Calculated properties

formula; space group; system; method; remark; result; experimental value
tausonite (SrTiO₃); -; -; revTPSS; -; computed band gap 1.96 eV; band gap = 3.25 eV (perovskite, indirect)
TlCl; Pm3̄m, No. 221; on the r2SCAN+rVV10 structure; AFQMC; in a supercell of 4 atoms, carried to the infinite crystal by the RPA; volume 27.8 Å³ per atom; volume = 29.68 Å³/atom (diffraction)
rutile NiF₂; P4₂/mnm, No. 136; -; DFT-PBEsol; -; spin moment of Ni 1.57 μB; ordered moment = 2 μB (rutile, for Ni)
antifluorite Li₂O; -; -; PBE0; -; computed least direct gap 7.92 eV; -
Rb₂AgVS₄; Fddd, No. 70; -; BLYP; -; volume 32.3 Å³ per atom; volume = 28.16 Å³/atom (diffraction)
ErFeO₃ orthoferrite; -; -; B3LYP; 4f moments left out; spin moment of Fe 3.92 μB; ordered moment = 4.62 μB (orthorhombic perovskite, powder, for Fe, neutron diffraction)
rock-salt EuTe; -; -; HSEsol; -; electronic permittivity 6.74; electronic permittivity = 5.75
LiZnP; F4̄3m, No. 216; -; r²SCAN+D3; -; lattice constant a 5.659 Å; a = 5.76 Å (filled zincblende)
Sr₃Cr₂O₈; R3̄m, No. 166; -; r²SCAN0; -; spin moment of Cr 0.78 μB; -
scheelite-type BaWO4; I41/a; -; AM05; -; computed band gap 4.75 eV; -
Cs₃Cu₂I₅; Pnma, No. 62; -; r²SCANh; -; formation energy -1.23 eV per atom; -
In2Te3; Imm2; -; HSE06+D3; -; formation energy -0.35 eV per atom; In2Te3 (F-43m): formation enthalpy = -47 kcal/mol (298 K)
inverse Heusler Fe₂CoSi; -; -; r²SCAN+D4; -; volume 10.7 Å³ per atom; -
AlB2-type LuB2; P6/mmm; -; r²SCAN+D3; -; formation energy -0.80 eV per atom; -
CeB₄; P4/mbm, No. 127; -; DFT-r2SCAN; -; cohesive energy 6.41 eV per atom; -
CeNiC2; Amm2; -; HSEsol; -; spin moment of Ce 0.99 μB; ordered moment = 0.25 μB (orthorhombic CeNiC2 type, for Ce, neutron diffraction)